How well do first-principles methods describe HoNi10Si2 (P4/nmm)?

Volume
- measured: 11.98 Å³/atom (diffraction)
- calculated, r²SCAN: 11.63 Å³/atom
- calculated, GGA-PBE: 11.91 Å³/atom

Lattice constant a
- measured: 8.176 Å (diffraction)
- calculated, GGA-PBE: 8.151 Å

Lattice constant c
- measured: 4.657 Å (diffraction)
- calculated, GGA-PBE: 4.662 Å